Computed values

Compound & Space group & Case & Method & Remark & Net magnetic moment [μB/atom] & measured \\
\hline
Fe8MnNiPd2 & Pmm2, no. 25 & under uniaxial strain of -1.2% in the [001] direction & PBEsol & doubtful & 1.31 & - \\
Fe3Au5 & P2/m & on the lattice of Fe3Ir5 & HSE06 & - & 0.00 & - \\
C2CuN2Se2 & C2/m & at 1 GPa & HSE03 & doubtful & 0.14 & - \\
MoO2 & Fm-3m, no. 225 & - & OFR2 & - & 0.67 & - \\
NpIn3 & Pm-3m & - & r2SCAN & - & 0.00 & - \\
FeNbO6Sr2 & C2/m, no. 12 & - & HSE06 & not the ground state & 0.50 & - \\
Cr2MnSe6Si & R3, no. 146 & +2% (0001) biaxial strain, out-of-plane dimension fixed & MS-PBEl & - & 1.10 & - \\
Au3Cr & Pm-3m, no. 221 & under biaxial strain of -1% in the (001) plane & HSE06 & - & 1.19 & - \\
AsOSiV & Pmma, no. 51 & - & PBEsol & - & 0.33 & - \\
Ag2Al3CoMo2 & P4mm, no. 99 & - & r2SCAN & - & 0.30 & - \\
IrMnPdTi & P4_2/mmc, no. 131 & - & r2SCAN+rVV10 & - & 0.95 & - \\
CuMnNi6 & P4/mmm, no. 123 & - & HSE12 & - & 1.11 & - \\
As2CdCoMgO8 & P1, no. 1 & under biaxial strain of -0.8% in the (001) plane & PBEsol+SOC & - & 0.23 & - \\
FePt3 & I4/mmm, no. 139 & - & mBEEF & - & 1.02 & Fe0.25Pt0.75 (alloy, Fm-3m): saturation moment per atom = 0.94 μB (4.2 K, magnetization) \\
Mn4AuAl5 & P4/mmm & - & PBEsol & - & 0.86 & - \\
Fe6AlGaSi4 & P6/mmm & - & LDA & - & 0.72 & - \\
Al2B2IrMn2 & Cmmm, no. 65 & - & OFR2 & - & 0.16 & - \\
CrN6TiZr4 & C2/m, no. 12 & - & WC & - & 0.13 & - \\
Co8Eu2Ga3Mn6 & R-3m, no. 166 & - & PBE+U & - & 0.82 & - \\
FeGaRu2 & Fm-3m, no. 225 & at a pressure of 6 GPa & LAK & - & 1.08 & - \\
Co2Nb & P6_3/mmc, no. 194 & under biaxial strain of -1.6% in the (0001) plane & r2SCAN & doubtful & 0.82 & - \\
Ge2NbNi & P4/nmm, no. 129 & ferromagnetic (110) planes stacked antiferromagnetically & PBEsol & - & 0.00 & - \\
NaAgMnTe2 & Cm & at 1.5 GPa & N12-SX & - & 0.00 & - \\
MoO6TiV & P-31c, no. 163 & in the TiMoTaO6 lattice & HSE06 & - & 0.33 & - \\